Simulation summary

We ran DFT-PBE on Sb<sub>Te</sub><sup>0</sup> (site 2 of 2) in a sheet of Sb<sub>3</sub>GaSe<sub>4</sub>Te<sub>2</sub> (20-atom host supercell) (remark: doubtful: the moment doesn't fit the electron count, so bands are partly filled on this k-mesh) and found that its M<sub>tot</sub> per cell is 0.556 Bohr magnetons and its highest spin moment of any atom is 0.097 Bohr magnetons.
We ran DFT-PBEsol on the (11-20) surface plane of Cd<sub>2</sub>ZnS<sub>3</sub> (P3m1, #156) (d<sub>slab</sub> = 4.1 Å) and found that its electron affinity (EA) is 3.84 eV.
We ran DFT-PBEsol on the (10-10) surface plane of InVC<sub>2</sub> (P6<sub>3</sub>mc, #186) (d<sub>slab</sub> = 5.9 Å) and found that its average nearest-neighbor distance ⟨d<sub>NN</sub>⟩ is 1.968 Å, its height difference between the highest and lowest nuclei in the film is 4.685 Å and its shortest nearest-neighbor distance is 1.877 Å.
When Al<sub>Pt</sub><sup>0</sup> in B20 AlPt (P2<sub>1</sub>3, #198) (32-atom host supercell) is calculated with LAK, the density of states within about 0.4 eV of the Fermi energy is 0.162 states/eV per atom.
We ran DFT (LDA) on the (010) surface plane of W<sub>5</sub>Mo (Cmmm, #65) (d<sub>slab</sub> = 4.5 Å) (remark: doubtful: it includes the strain energy of another functional's geometry) and found that its surface formation energy is 3.60 J/m2.
When a (100)-oriented film of WO<sub>2</sub> (approx. thickness 10 Å, S instead of the outermost O) is calculated with DFT-PBEsol, the workfunction is 4.79 eV.
When Vac<sub>Ge</sub><sup>0</sup> in alpha-Ge (32-atom host supercell) is calculated with GFN1-xTB (tight binding), the density of states within about 0.4 eV of the Fermi energy is 0.284 states/eV per atom.
When the (010) surface plane of LaLuO<sub>3</sub> (P2<sub>1</sub>/m, #11) (d<sub>slab</sub> = 7.5 Å) is calculated with DFT-r2SCAN (remark: doubtful: the cells may differ in a second way, such as a distortion that only some of them made, so their differences needn't come from the stated change), the surface formation energy is 1.18 J/m2.
We ran rVV10 on the (100) surface plane of Li<sub>2</sub>CaSiO<sub>4</sub> (I-42m, #121) (d<sub>slab</sub> = 12.6 Å) (remark: doubtful: the cell may not be fully relaxed) and found that its electron affinity (EA) is 3.41 eV.
When the (001) surface plane of S-phase MgCuAl<sub>2</sub> (d<sub>slab</sub> = 14.2 Å) is calculated with DFT-PBEsol, the workfunction is 4.28 eV.
When the (010) surface of Ge3STe2 (Cm) (8.1 Å film) is calculated with DFT-HSE06, the theoretical min. direct gap is 1.194 eV.
When N<sub>i</sub><sup>0</sup> in TiHfCN (R3m, #160) (28-atom host supercell) is calculated with DFT-PBE, the largest host-atom relaxation distance is 0.222 Å.
When Vac<sub>O</sub><sup>0</sup> (next to 1 Hf and 2 Zr) in HfZrO<sub>4</sub> (P2<sub>1</sub>/c, #14) (supercell size: 36 atoms, reference: pure elements) is calculated with SevenNet-0 (machine-learned potential), the E<sub>f</sub> is 6.28 eV.
When the (110) surface plane of rocksalt BaTe (d<sub>slab</sub> = 5.0 Å) is calculated with PBE+D3, the theoretical VBM–CBM gap is 2.15 eV.
When the (100) surface plane of Ga<sub>3</sub>PAs<sub>2</sub> (Pmn2<sub>1</sub>, #31) (d<sub>slab</sub> = 4.0 Å) is calculated with DFT-PBEsol, the surface formation energy is 0.60 J/m2.
When Bi2Te1.5S1.5 (alloy, R-3m) is measured, the band gap is 0.2 eV (ARPES at 10-80 K). When Bi<sub>4</sub>S<sub>3</sub>Te<sub>3</sub> (Cm, #8) is calculated with HSEsol, the theoretical VBM–CBM gap is 0.74 eV.